DFT results

Task: estimate the MACE-MPA-0 (machine-learned potential) result for AlInHgTe4 (I-4).
Answer: Hill-averaged shear modulus G_H 14.23 GPa, polycrystalline Young's modulus (Hill) 36.08 GPa, single-crystal elastic constant C11 36.44 GPa, single-crystal elastic constant C12 18.46 GPa, single-crystal elastic constant C13 20.90 GPa and single-crystal elastic constant C33 40.44 GPa

Q: What does AM05 give for a free-standing 2D crystal of SnVS2Se2 (+0.75% in-plane uniaxial strain perpendicular to the shortest lattice vector)?
A: The DOS within ~0.2 eV of E_F is 0.500 states/eV per atom, the spin polarization ratio near the Fermi energy is 53.60 % and the largest local magnetic moment (spin contribution) is 0.923 μB.

Q: What does SevenNet-l3i5 (machine-learned potential) give for Al6Ta3Hf3C10 (P-3m1)?
A: The bulk modulus B_0 is 212 GPa.

Q: What does GGA-PBEsol give for CrLaTeO6 (P-31c) (+2.25% axial strain in the [11-20] direction)?
A: The net magnetization is 0.33 μ_B/atom.

Q: What does DFT-LDA give for ZrHfSi2O8 (I-4m2) (biaxially strained by +1.5% in the (001) plane)?
A: The lattice constant a is 6.640 Å, the c lattice constant is 5.876 Å, the ρ is 5.818 g/cm3, the average nearest-neighbor distance ⟨d_NN⟩ is 1.709 Å, the shortest Zr–neighbor distance in the first coordination shell is 2.142 Å and the maximum distance from Zr to its first-shell neighbors is 2.236 Å.

Task: estimate the GGA-PBEsol result for SrSnO3 (R-3).
Answer: lowest ω_opt(Γ) (< 0 if imaginary) 131.1 cm^-1, mean electronic dielectric constant ε_∞ 3.863, directionally averaged long-wavelength refractive index 1.966 and double refraction (n_e − n_o) -0.093

When TiCaO3 (Pnma) is measured, the volume is 11.18 Å³/atom (298 K, diffraction).
Q: What does GGA-PBEsol give for TiCaO3 (P4mm) (remark: doubtful: it relaxed to a cell whose proportions differ from the given one's by over 8%)?
A: The volume is 11.7 Å^3/atom.

Task: estimate the DFT-LDA result for Pd5NiTe6 (P-3m1).
Answer: ΔH_f -0.35 eV atom⁻¹

Task: estimate the DFT-LDA result for NbSiC2 (P3m1) (+2.4% axial strain in the [0001] direction).
Answer: DOS within ~0.4 eV of E_F 0.241 states/eV per atom

Task: estimate the rVV10 result for NbCrS4 (P-6m2) (remark: doubtful; without LO-TO splitting).
Answer: top zone-centre optical mode 438 cm^-1

Q: What does PET-OMAD-S (machine-learned potential) give for Sn2GePb (P3m1)?
A: The Hill-averaged shear modulus G_H is 14.22 GPa, the polycrystalline Young's modulus (Hill) is 38.16 GPa, the single-crystal elastic constant C11 is 60.43 GPa, the single-crystal elastic constant C12 is 31.04 GPa, the single-crystal elastic constant C13 is 26.70 GPa and the single-crystal elastic constant C33 is 73.67 GPa.

Task: estimate the GGA-PBE result for cubic TaBiBa2O6 (Fm-3m) (-1.5% axial strain in the [001] direction).
Answer: ρ 7.808 g/cm3, average nearest-neighbor distance ⟨d_NN⟩ 2.237 Å, shortest Bi–neighbor distance in the first coordination shell 2.291 Å, maximum distance from Bi to its first-shell neighbors 2.344 Å and average Poisson strain 0.318 %

Task: estimate the GGA-PBE result for Li2TaNbO6 (R3) (+2% uniaxial strain along [0001]).
Answer: hole effective mass (harmonic mean over directions) 1.803 m_e, strain energy 2.509 meV atom⁻¹ and σ_uniaxial (tensile > 0) 3.952 GPa

Q: What does r²SCAN give for CdZn2Te3 (C2221) (+2.25% biaxial strain in the (100) plane)?
A: The lattice constant a is 6.111 Å, the cell parameter along the b axis is 19.14 Å, the c lattice constant is 6.394 Å, the ρ is 5.558 g/cm3, the average nearest-neighbor distance ⟨d_NN⟩ is 2.699 Å and the shortest Zn–neighbor distance in the first coordination shell is 2.669 Å.

Q: What does GGA-PBEsol give for CoRhPt2Cu2 (Pmm2)?
A: The net magnetization is 0.51 μ_B/atom.

Q: What does PET-OMAD-S+D3(BJ) (machine-learned potential) give for CaMg2Sb2 (P-3m1) (-1.5% biaxial strain in the (0001) plane)?
A: The strain energy is 3.879 meV atom⁻¹ and the half-trace of the in-plane stress tensor (compression negative) is -1.601 GPa.

Task: estimate the vdW-DF-C09 result for hexagonal YAlO3 (P63/mmc) (+1.5% biaxial strain in the (11-20) plane).
Answer: theoretical lowest direct band-gap energy E_dir 3.796 eV

Task: estimate the GGA-PBEsol result for kesterite SnNiCu2S4 (biaxially strained by -1.5% in the (001) plane).
Answer: net magnetization 0.03 μ_B/atom

Task: estimate the GGA-PBEsol result for C15 Al2Sc (Fd-3m) (-0.75% axial strain in the [111] direction).
Answer: volume 17.7 Å^3/atom

Q: What does GGA-PBE give for GaAuGeTe4 (Aem2)?
A: The DOS within ~0.4 eV of E_F is 0.322 states/eV per atom and the energy relative to the I-4 ordering is 49.18 meV atom⁻¹.

Task: estimate the DFT-LDA result for CuSe (F-43m).
Answer: single-crystal elastic constant C44 18.30 GPa, Poisson's ratio (Voigt–Reuss–Hill average) 0.436, polycrystalline longitudinal elastic wave velocity v_l 4.101 km/s, transverse elastic wave velocity in the polycrystal 1.377 km/s and Debye temperature (elastic) 173.4 K

Task: estimate the LAK result for YLa3O6 (P3m1).
Answer: theoretical lowest direct band-gap energy E_dir 4.522 eV

Task: estimate the GLLB-SC result for Al2PAs (P3m1).
Answer: hole effective mass (harmonic mean over directions) 0.388 m_e

Measurements on CuGaSe2 (I-42d) find a volume of 21.76 Å³/atom (293 K, diffraction).
Q: What does PBE+D3(BJ) give for chalcopyrite CuGaSe2 (I-42d)?
A: The volume is 21.7 Å^3/atom.